tetragonal BaLa<sub>2</sub>O<sub>2</sub> (101) (space group I4/mmm), 8.1 Å thick layer by WC => density of states within about 0.2 eV of the Fermi level 0.995 states/eV per atom
cubic CaIrP (001) (space group P2<sub>1</sub>3), 12.3 Å thick layer by vdW-DF3-opt2 => work function 4.09 eV
tetragonal neodymium ditelluride (space group P4/nmm) by optPBE-vdW => largest spin moment on one atom 3.081 μB
rhombohedral ordered Mg<sub>0.8</sub>Zn<sub>0.2</sub>Se (11-20) (space group R3m), 4.1 Å thick layer by LDA => calculated smallest direct gap 2.838 eV
tetragonal Sc<sub>3</sub>Pd<sub>2</sub>Cu (110) (space group P4/mmm), 9.2 Å thick layer by HSE06 => calculated band gap 0.00 eV
tetragonal Fe<sub>2</sub>Ir<sub>3</sub>Zn (110) (space group P4/mmm), 3.8 Å thick layer by HSE06 => magnetic moment 1.38 μB per atom
cubic Ti<sub>6</sub>Ga<sub>2</sub>Se (space group Fm-3m) by PBEsol+DMFT => largest lasting moment of a d shell in the paramagnet 0.105 μB, largest instantaneous moment of a d shell 1.646 μB
Ta4NbMo3 (space group Pmmm), neutral Nb-on-Ta antisite (next to 6 Mo, 2 Nb and 6 Ta), 32-atom cell by r2SCAN+SOC => density of states within about 0.4 eV of the Fermi level 0.906 states/eV per atom
WMoS4 (space group Pc), sheet, 1 layer by r2SCAN+D3(BJ) => calculated band gap 1.86 eV; vs expt.: WMoS4 (alloy, P63/mmc): band gap 2.2 eV (1 layer, 300 K, scanning tunnelling spectroscopy)
ZrRuNiIn (space group F-43m), (110) surface, 9.0 Å film by r2SCAN => surface energy 1.60 J/m²
Na (space group Im-3m), neutral Na vacancy, 32-atom cell, from the pure elements by MACE-MPA-0 (machine-learned potential) => formation energy 0.32 eV; vs expt.: Na (bcc, Im-3m): vacancy formation energy 0.4 eV
rhombohedral YHfP<sub>2</sub> (11-20) (space group R-3m), 5.7 Å thick layer by r2SCAN+SOC => work function 3.76 eV
tetragonal Ti<sub>4</sub>CrGa<sub>3</sub> (100) (space group I4/mmm), 10.7 Å thick layer by PBEsol => calculated band gap 0.00 eV
monoclinic CaMg<sub>2</sub>Zn<sub>9</sub> (space group C2/m), neutral Ca-on-Mg antisite (Ca<sub>Mg</sub>), cell size N<sub>atoms</sub> = 36 by BEEF-vdW => density of states within about 0.4 eV of the Fermi level 0.301 states/eV per atom
tetragonal ScHfZrZn<sub>3</sub> (space group I4/mmm) by HSE06 => volume 18.4 Å³ per atom
ThP2S6 (space group P42/m), neutral S vacancy (2-fold site), 36-atom cell, from the pure elements by MACE-MPA-0 (machine-learned potential) => formation energy 1.15 eV